DFT results

MACE-MPA-0 (machine-learned potential) run on RbK3SeS4 [#160] finished: formation energy = -0.67 eV/atom
DFT (PBEsol) run on (11-20) AlGa3P3As surface [#160], 9.7-Å-thick slab finished: mean nearest-neighbour distance = 2.351 Å, film thickness (nucleus to nucleus) = 8.537 Å, smallest interatomic separation = 2.314 Å
DFT (PBE) run on (0001) alpha-Ti surface, 6.9-Å-thick slab finished: surface energy γ = 2.00 J m-2 [expt.: Ti (P63/mmc): mean surface energy 1.7 J/m²]
SevenNet-0 (machine-learned potential) run on SnRbCsBrCl5 [#44] finished: atomic volume = 34.3 A^3/atom
LAK run on PbSnHf2Si4O16 [#44] (remark: doubtful: it includes the strain energy of another functional's geometry) finished: excess enthalpy over a mechanical mixture of Cmm2 HfSnSi2O8 and Cmm2 HfPbSi2O8 = 2.670 meV/atom
DFT (PBE) run on HfMoN2 [P-6m2], (11-20) surface, 6.0 Å film finished: N(E) within ~0.2 eV of E_F = 0.875 states/eV per atom
DFT (PBEsol) run on W3MoO12 [P4], neutral W vacancy (site 2 of 3), 32-atom cell finished: highest spin moment of any atom = 0.335 μB
r2SCAN meta-GGA run on Si4Ge3Sn [#156], substitutional As on the Sn site, substituted fraction x = 1/4 finished: N(E) within ~0.4 eV of E_F = 0.130 states/eV per atom
DFT (PBE) run on alpha-quartz GeO2 [P3121] finished: VRH shear modulus G = 25.82 GPa, Young's modulus (Voigt–Reuss–Hill average) = 63.12 GPa, C11 = 58.95 GPa, C12 = 20.56 GPa, C13 = 23.90 GPa, C33 = 94.92 GPa [expt.: C11 64 GPa (single crystal, Brillouin scattering), C12 25.1 GPa (single crystal, Brillouin scattering), C13 32 GPa (single crystal, Brillouin scattering), C33 118 GPa (single crystal, Brillouin scattering); GeO2 (amorphous, glass): Young's modulus 43.3 GPa; GeO2 (tetragonal, P42/mnm): shear modulus 150 GPa (isotropic average)]
DFT (PBE) run on (010) TaAlN2O surface [#9], 6.1-Å-thick slab finished: EA = 3.72 eV
DFT-LDA run on Cu [Fm-3m], (111) surface, 4.2 Å film finished: N(E) within ~0.2 eV of E_F = 0.352 states/eV per atom
DFT (PBEsol) run on HfPdSi (hafnium palladium silicide) [#62], substitutional Sc on the Hf site, 12.5% Sc substitution finished: unit-cell parameter a = 6.523 Å, lattice parameter b = 3.849 Å, c lattice constant = 7.535 Å, mean dopant–neighbour distance over the 15 closest atoms = 3.025 Å, change in cell volume per atom = 0.205 %
PET-MAD-S 1.6 (machine-learned potential) run on InGaSb2 (indium gallium antimonide) [#156] finished: atomic volume = 32.0 A^3/atom
HSE06 hybrid DFT run on Bi, (0001)-oriented slab, thickness ≈ 8 Å, Sn substituted for the outermost Bi (remark: doubtful: this k-mesh is coarse for a metal) finished: work function Φ = 4.32 eV
WC run on (11-20) Ga2NP surface [#156], 7.0-Å-thick slab finished: EA = 4.25 eV
BLYP run on HfZrO4 (hafnium zirconium oxide) [#59], (010) slab, 7.1-Å-thick slab (remark: doubtful: it includes the strain energy of another functional's geometry) finished: surface energy γ = 0.81 J m-2